* Ta$_{7}$Ir [Pm-3, No. 200]: DFT (PBEsol) lowest optical phonon at the zone centre (negative if imaginary) 101.9 cm⁻¹, electron-phonon coupling constant λ 0.735, electrons' mean free path at 300 K 2.260 nm
* In$_{2}$AlGaN$_{3}$Sb [Pm, No. 6]: DFT (r2SCAN) density of states within about 0.4 eV of the Fermi level 0.119 states/eV per atom, highest zone-centre vibration of the computed cell 728.9 cm⁻¹, energy of mixing from In2Ga2N3Sb and In2Al2N3Sb in the Pm structure 13.59 meV/atom
* CdGeAs2 [C2]: DFT (r2SCAN) calculated band gap 0.00 eV; vs experiment: CdGeAs2 (I-42d): band gap 0.57 eV
* InGa$_{4}$Sb$_{5}$ [I-4m2, No. 119]: HISS mean electron mass 0.05 m_e
* CrGa4 [Im-3m]: DFT (r2SCAN) lattice constant a 5.600 Å, density 6.256 g/cm³, mean distance to the nearest neighbour 2.425 Å, mean distance from Ga to its 2 nearest neighbours 2.425 Å; vs experiment: a = 5.64 Å (PtHg4 type)
* MgZnO$_{2}$ [P4/mmm, No. 123]: DFT (r2SCAN) volume 9.5 Å³/atom
* ScGa4AlN6 [P3m1]: DFT (PBEsol) (remark: without LO-TO splitting) top optical phonon 756 cm-1
* Cd$_{2}$ZnSe$_{2}$Te [P3m1, No. 156]: DFT (r2SCAN) lattice constant a 4.334 Å, lattice constant c 10.60 Å, density 5.544 g/cm³, mean distance to the nearest neighbour 2.587 Å
* Ta$_{3}$TiRh$_{2}$ [P4mm, No. 99]: DFT (PBEsol) energy of formation -0.35 eV/atom
* HfS$_{2}$ [R-3m, No. 166], uniaxially strained by -0.5% along [0001]: vdW-DF-C09 volume 21.8 Å³/atom
* Cu$_{2}$YBiO$_{6}$ [R3, No. 146]: DFT (PBEsol) shear modulus (Hill average) 49.46 GPa, Young's modulus (Hill average) 132.0 GPa, elastic constant C11 246.1 GPa, elastic constant C12 148.5 GPa, elastic constant C13 92.25 GPa, elastic constant C33 132.7 GPa
* Ti$_{2}$PtIrCu$_{2}$Al$_{2}$ [P-4m2, No. 115]: SG4 volume 13.9 Å³/atom
* La$_{2}$Au [Immm, No. 71]: DFT (r2SCAN) density 8.062 g/cm³, mean distance to the nearest neighbour 3.091 Å, lattice constant a 4.780 Å, lattice constant b 5.638 Å, lattice constant c 7.258 Å, mean distance from the Au site to its 6 nearest neighbours 3.153 Å
* NaCuF$_{6}$ [R-3m, No. 166], at a pressure of 1.5 GPa: AM05 (remark: without LO-TO splitting) top optical phonon 593 cm-1
* CaHOBr [P63mc]: DFT (PBEsol) static permittivity 7.7
* montroydite (HgO) [Pnma, No. 62], (001)-plane biaxial strain: +2%: EV93 calculated smallest direct gap 1.856 eV
* Rb$_{2}$LiIrI$_{6}$ [P-3m1, No. 164]: hybrid DFT (HSE06) lattice constant a 8.061 Å, lattice constant c 7.159 Å, density 4.664 g/cm³, mean distance to the nearest neighbour 2.937 Å, shortest distance from Rb to its first shell of neighbours 3.812 Å, longest distance from Rb to its first shell of neighbours 4.042 Å
* PdNi$_{2}$Ge$_{4}$ [R-3m, No. 166], (0001)-plane biaxial strain: +3%: vdW-DF-C09 density of states within about 0.2 eV of the Fermi level 0.363 states/eV per atom
* RbZn$_{4}$P$_{2}$As [P4/mmm, No. 123]: DFT (PBEsol) shear modulus (Hill average) 22.28 GPa, Young's modulus (Hill average) 56.43 GPa, elastic constant C11 109.5 GPa, elastic constant C12 13.75 GPa, elastic constant C13 18.56 GPa
* Ca$_{4}$Al$_{3}$GaAs$_{4}$O$_{4}$ [P1, No. 1]: hybrid DFT (HSE06) energy of formation -1.77 eV/atom
* In2Al3GaAs4P2 [Cm], at 2 GPa: DFT (r2SCAN) (remark: without LO-TO splitting) top optical phonon 399 cm-1
* ScSeH [P-6m2, No. 187]: DFT (PBEsol) elastic constant C13 44.88 GPa, elastic constant C33 217.6 GPa, elastic constant C44 86.79 GPa, Poisson's ratio (Hill average) 0.182, longitudinal speed of sound in a polycrystal 6.395 km/s, transverse speed of sound in a polycrystal 3.988 km/s
* D019 Fe3Sn [P63/mmc], +5.4% shear strain between [11-20] and [0001]: PBEsol+SOC net moment 1.75 μB/atom; vs experiment: unstrained Fe3Sn (P63/mmc): saturation moment per atom 1.7 μB (single crystal, 2 K, SQUID magnetometry)
* FrK$_{3}$I$_{4}$ [Cmmm, No. 65]: DFT (PBEsol) mean electron mass 0.32 m_e
* Ag$_{2}$GeTe$_{3}$ [Imm2, No. 44]: hybrid DFT (HSE06) density of states within about 0.2 eV of the Fermi level 0.108 states/eV per atom
* MgAg$_{2}$SiS$_{4}$ [Pmn2$_{1}$, No. 31]: AM05 volume 21.6 Å³/atom
* MgCdIn$_{4}$O$_{8}$ [F-43m, No. 216]: hybrid DFT (HSE06) calculated band gap 3.00 eV
* Cu$_{2}$Ag$_{2}$SnSb [P4mm, No. 99]: HISS+SOC density of states within about 0.2 eV of the Fermi level 0.245 states/eV per atom
* Fr2Cs3NaH6 [Cm]: PET-MAD-S 1.6+D3(BJ) (machine-learned potential) (remark: without LO-TO splitting) top optical phonon 793 cm-1
* AgAcPb2Se4 [I4/mmm]: DFT (PBEsol) lowest optical phonon at the zone centre (negative if imaginary) -44.97 cm⁻¹
* MgLaNi$_{2}$Ge$_{2}$ [P-3m1, No. 164]: LAK volume 18.3 Å³/atom
* Ca$_{3}$NP [P6$_{3}$/mmc, No. 194]: DFT (LDA) energy of formation -1.11 eV/atom